- HgZnS2 (Cm), +3% uniaxial strain parallel to [010]: HSE06@PBE calculated electronic band gap 1.5 eV
- Rb3TaO8 (I-42m): HSE06@PBE calculated electronic band gap 5.8 eV
- β-trisilicon tetranitride (P6_3/m), +1.6% uniaxial deformation along [0001], cell otherwise fixed: DFT-LDA calculated electronic band gap 3.7 eV; vs measured: unstrained Si3N4 (c (cubic), Fd-3m): band gap = 4.8 eV
- Na3BiO4 (Cmmm), (001) biaxial strain, ε = -1.6%: GGA-PBEsol calculated electronic band gap 0.8 eV; vs measured: unstrained Na3BiO4 (monoclinic, P2/c): band gap = 2.61 eV (powder)
- InGaScAs3 (I4mm): rev-vdW-DF2 calculated electronic band gap 0.0 eV
- NaLiSe (F-43m), (001) biaxial strain, ε = -0.75%: GLLB-SC calculated electronic band gap 5.1 eV
- Rb2Mg2SbBi (P4mm), -2% uniaxial strain parallel to [001]: GW (G0W0 from PBE) calculated electronic band gap 1.1 eV
- sellaite (magnesium difluoride), under an applied pressure of 10 GPa: GGA-PBEsol calculated electronic band gap 7.6 eV; vs measured: MgF2 (P42/mnm) at ambient pressure: band gap = 12.2 eV